According to MACE-MPA-0 (machine-learned potential), CuHfSc2 (P4/mmm) has a formation enthalpy of -0.1 eV atom⁻¹.

According to DFT-r2SCAN, Zn3S2Te (P3m1) has an electron effective mass of 0.17 m_e.

At the MACE-MPA-0 (machine-learned potential) level, PbGe9 (I-4m2) shows a formation enthalpy of 0.1 eV atom⁻¹.

According to DFT-r2SCAN, chalcopyrite silver aluminum ditelluride (-1.6% uniaxial strain parallel to [110]) (remark: without LO-TO splitting) has a maximum zone-center phonon frequency (no LO-TO splitting) of 317 1/cm.

According to DFT (LDA), BaInAu2Zn (I-4m2) has an electronic density of states near the Fermi level (within about 0.2 eV) of 0.522 states/eV per atom.

According to PBEsol+SOC, Ag3AuTi2 (P4mm) (at the lattice parameters of Sc2AuAg3) has an electronic density of states near the Fermi level (within about 0.2 eV) of 0.673 states/eV per atom, a max. atomic spin moment ms of 0.451 μ_B and a max. abs. orbital moment on a single atom of 0.030 μ_B.

According to DFT-PBEsol, Al2Rh3Nb (P4/mmm) (at the lattice parameters of NbRh3Ga2) (remark: without LO-TO splitting) has a maximum zone-center phonon frequency (no LO-TO splitting) of 366 1/cm.

According to DFT-PBEsol, ScMoN3 (Cmcm) has an electron effective mass of 0.69 m_e.

According to DFT-r2SCAN, Ca4As2BrI (R-3m) (+3% shear strain between [11-20] and [1-100]) (remark: without LO-TO splitting) has a maximum zone-center phonon frequency (no LO-TO splitting) of 239 1/cm.

According to PET-OMat-S (machine-learned potential), tetrapalladium sulfide (P-42_1c) (+3.6% uniaxial strain parallel to [100]) has an E(ε) − E(0) of 7.195 meV/atom and a σ_uniaxial (tensile > 0) of 4.202 GPa.

According to ωB97X, Pt2Rb3KH4 (P-4m2) (-2.4% uniaxial strain parallel to [100]) has a calculated band gap Eg of 6.8 eV.

At the DFT-r2SCAN level, Ni5SiAs (P4/mmm) shows a formation enthalpy of -0.3 eV atom⁻¹.

According to r2SCAN+D3(BJ), InLuK2O4 (P2/m) has an electron effective mass of 0.35 m_e.

At the rMS-RPBEl level, TlAgSe2 (R-3m) shows a V/N of 24 Å^3/atom. When TlAgSe2 (P-31m) is measured, the volume is 28.01 Å³/atom (diffraction).

According to DFT-r2SCAN, In2GaAsSb2 (P3m1) has a V/N of 31 Å^3/atom.

At the DFT-PBEsol level, Si4C3Ge (P-43m) ((001)-plane biaxial strain: +1.5%) (remark: doubtful) shows a resistivity ρ at 300 K of 42 micro-ohm cm.

According to DFT-PBEsol, BaCa2P2 (P-3m1) (-1.5% uniaxial strain along [11-20]) has a V/N of 30 Å^3/atom.

At the DFT-r2SCAN level, WTiO5 (Amm2) shows a calculated band gap Eg of 0.0 eV.

At the PBEsol+DMFT level, Mo2NbSi6 (C222) ((001)-plane biaxial strain: -2%) shows a largest lasting magnetic moment of any d shell in the paramagnetic regime of 0.096 μ_B, a maximum instantaneous local moment of a d shell of 1.697 μ_B and a mass enhancement factor of 1.086.

According to DFT-PBEsol, MgPb4S3Se2 (I4mm) has a V/N of 25 Å^3/atom.

At the MS0 level, Rh2LaSi2C (I4/mmm) shows an electronic density of states near the Fermi level (within about 0.2 eV) of 0.430 states/eV per atom.

At the WC level, Ga2Al2N3P (Pmm2) shows an electronic density of states near the Fermi level (within about 0.2 eV) of 0.034 states/eV per atom.

According to DFT-r2SCAN, cubic caesium silver bismuth bromide (pressure: 2 GPa) has a harmonic mean of the directional hole effective masses of 0.343 m_e.

According to r2SCAN+SOC, Cd3Mg2S4Te (R3m) (remark: doubtful: it includes the strain energy of another functional's geometry) has a formation enthalpy of -1.0 eV atom⁻¹.